First-principles data

crystal & space group & case & theory & remark & result & experiment \\
\hline
Rb$_3$YI$_6$ & R$\bar{3}$ & - & HSE03 & - & softest optical mode frequency at q = 0 (negative if unstable) 27.53 1/cm & - \\
Co7Al & Fm-3m & - & DFT (r2SCAN) & - & unit-cell parameter a 7.086 Å; volumetric mass density 8.206 g/cm^3; ⟨d$_{NN}$⟩ 2.505 Å; shortest Al nearest-neighbour distance 2.505 Å; maximum first-shell Al–neighbour separation r$_{max}$ 2.505 Å & - \\
RhAl$_3$ & Cmcm & - & DFT (r2SCAN) & - & density of states N(E) averaged over approximately E$_F$ ± 0.2 eV 0.240 states/eV per atom; total-energy difference E − E_P63/mmc 16.53 meV per atom & - \\
Cd3ZnS4 & P3m1 & - & GW (G0W0 from HSE06) & - & calculated direct band gap 2.617 eV & - \\
Mg$_3$Pb$_3$Se$_5$Te & P3m1 & using the Mg$_3$Cd$_3$Se$_5$Te cell parameters & DFT (r2SCAN) & without LO-TO splitting & ω$_{max}$(Γ) 330 1/cm & - \\
SrRuNi & Imma & - & SevenNet-0 (machine-learned potential) & - & modulus of rigidity (Hill average) 28.07 GPa; E$_{Hill}$ 77.08 GPa; ν$_{VRH}$ 0.373; polycrystalline longitudinal sound velocity 4.331 km/s; v$_t$ (polycrystal) 1.948 km/s; θ$_D$^el 247.2 K & - \\
AgGa3P2Se2 & P-4m2 & - & DFT (LDA) & - & reciprocal of the direction-averaged inverse hole effective mass 0.184 m₀ & - \\
Nb$_2$PdSi$_2$ & Immm & +0.75% axial strain in the [100] direction & r2SCAN+rVV10 & - & density of states N(E) averaged over approximately E$_F$ ± 0.2 eV 0.301 states/eV per atom; E$_{strain}$ 0.601 meV per atom; σ$_{uniaxial}$ (tensile > 0) 1.777 GPa & - \\
Pd$_2$CuAgSn$_8$ & I4/mmm & - & DFT (PBEsol) & - & V/N 22.8 A^3/atom & - \\
AgZnAsO$_4$ & I$\bar{4}$ & under biaxial strain of +1.5% in the (001) plane, other dimensions fixed & HLE16 & - & average ε$_∞$ 2.711; orientationally averaged refractive index in the long-wavelength limit 1.646; Δn (n$_e$ − n$_o$) -0.048 & - \\
MgY$_2$Al & Immm & - & DFT (PBEsol) & - & density of states N(E) averaged over approximately E$_F$ ± 0.4 eV 0.625 states/eV per atom & - \\
CsLiHgSe$_2$ & I$\bar{4}$m2 & - & LAK & - & V/N 30.1 A^3/atom & - \\
half-Heusler lithium zinc arsenide & - & -1% axial strain in the [110] direction & WC & - & E$_{strain}$ 0.652 meV per atom; σ$_{uniaxial}$ (tensile > 0) -1.098 GPa & - \\
Al$_4$SbP$_3$ & P2$_1$ & - & GFN1-xTB (tight binding) & - & softest optical mode frequency at q = 0 (negative if unstable) 56.25 1/cm & - \\
Te$_4$AsP$_3$Cl$_4$ & P3m1 & - & GLLB-SC & - & effective mass of electrons 0.25 m₀ & - \\
NbNi$_6$Ga & P$\bar{6}$m2 & - & vdW-DF-cx & - & density of states N(E) averaged over approximately E$_F$ ± 0.2 eV 0.470 states/eV per atom & - \\
4H-tin disulfide & - & -1.2% axial strain in the [11$\bar{2}$0] direction & rev-vdW-DF2 & - & E$_{strain}$ 1.240 meV per atom; σ$_{uniaxial}$ (tensile > 0) -1.373 GPa & - \\
MgHg$_6$Te$_7$ & R3m & -0.8% axial strain in the [0001] direction & HISS & - & V/N 34.3 A^3/atom & - \\
Fr$_2$Mn$_2$BrCl$_5$ & Amm2 & - & RS-DDH & not the ground state & magnetization M 1.00 μ_B/atom & - \\
B2 ScRu & - & - & MS0 & - & V/N 16.4 A^3/atom & volume 16.43 Å³/atom (diffraction) \\
LaYCu$_2$O$_4$ & P$\bar{6}$m2 & (2+2) SL & hybrid DFT (HSE06) & - & volumetric mass density 5.196 g/cm^3; ⟨d$_{NN}$⟩ 1.955 Å; unit-cell parameter a 3.680 Å; cell length c 22.83 Å; mean bond length at the Y site for 6-fold coordination 2.331 Å; mean bond length at the La site for 6-fold coordination 2.398 Å & - \\
Cs2Sr2PBi & P4mm & - & DFT (r2SCAN) & - & V/N 44.6 A^3/atom & - \\
CsRbHCl & R3m & - & GW (G0W0 from PBE) & - & calculated electronic band gap 5.47 eV & - \\
Sb4O2S2TeSe & Cm & - & PET-OMat-S+D3(BJ) (machine-learned potential) & without LO-TO splitting & ω$_{max}$(Γ) 577 1/cm & - \\